First-principles data

YSi3 (Pm-3m) was studied in r2SCAN meta-GGA, where its average volume per atom equals 18 Å3/atom.

Within DFT (PBEsol), Au4CdHgBr8 (Amm2) (remark: doubtful: it relaxed to a cell whose proportions differ from the given one's by over 8%) is found to have an average volume per atom of 30 Å3/atom.

Within DFT (PBEsol), Sn3SeTe2 (I4/mmm) (1 GPa) is found to have an average volume per atom of 29 Å3/atom.

Within PET-OMat-S (machine-learned potential), Pt4GeTe5 (R-3m) (ε_biax = -2.4% in the (11-20) plane) is found to have an average volume per atom of 22 Å3/atom.

Within DFT (PBEsol), Li3MgPd4Zn4 (Cm) is found to have an average volume per atom of 14 Å3/atom.

Within MACE-MPA-0 (machine-learned potential), Zr2N2O (C2/m) (ε_biax = +1% in the (100) plane) is found to have an average volume per atom of 13 Å3/atom.

WRu2Pt (Amm2) (ε_biax = -1% in the (001) plane) was studied in mBEEF, where its average volume per atom equals 14 Å3/atom.

Within BEEF-vdW, Nb2Re2S5Te3 (P3m1) (ε_biax = +1% in the (0001) plane) is found to have an average volume per atom of 22 Å3/atom.

Within SCAN, Sn2N2Se (P63/mmc) is found to have an average volume per atom of 16 Å3/atom.

Within DFT (PBEsol), Cr6InSi (Pm-3) (ε_biax = +1% in the (001) plane) is found to have an average volume per atom of 12 Å3/atom.

MgCdZn4S6 (Cm) was studied in MACE-MPA-0 (machine-learned potential), where its average volume per atom equals 22 Å3/atom.

barium copper tin sulfide (I222) (2 GPa) was studied in HSE06 hybrid DFT, where its average volume per atom equals 23 Å3/atom.

Within PET-OMAD-S (machine-learned potential), elemental silicon (R-3m) is found to have an average volume per atom of 14 Å3/atom. In experiments on Si (Fd-3m), the volume is 20.02 Å³/atom (300 K, diffraction).

Mn2Pt2Ni3 (Cmmm) was studied in MACE-MPA-0 (machine-learned potential), where its average volume per atom equals 13 Å3/atom.

C10H10O4Te2 (P-1) (0.5 GPa) was studied in rVV10, where its average volume per atom equals 11 Å3/atom.

RhAl3 (P63/mmc) was studied in rSCAN, where its average volume per atom equals 15 Å3/atom.

boron monoselenide (Fmm2) was studied in PET-MAD-S 1.6+D3(BJ) (machine-learned potential), where its average volume per atom equals 16 Å3/atom.

Within HSE12, Ag8Zr (I4/mmm) is found to have an average volume per atom of 18 Å3/atom.

Within r2SCAN meta-GGA, In12C2P3N (P1) (ε_biax = +1.2% in the (001) plane) is found to have an average volume per atom of 21 Å3/atom.

Sc3Hf2TaCo6 (Cmmm) was studied in r2SCAN meta-GGA, where its average volume per atom equals 16 Å3/atom.

Within MACE-MPA-0 (machine-learned potential), V3NbHf2N6 (P3m1) is found to have an average volume per atom of 10 Å3/atom.

Within rVV10, NiCO5 (P1) (parallel spin alignment) is found to have an average volume per atom of 11 Å3/atom.

MAX-phase V2GaC (uniaxial [1-100] strain of -0.5%) was studied in r2SCAN meta-GGA, where its average volume per atom equals 12 Å3/atom.

CrPt4NiP (P4/mmm) was studied in HSE06 hybrid DFT (remark: doubtful), where its average volume per atom equals 15 Å3/atom.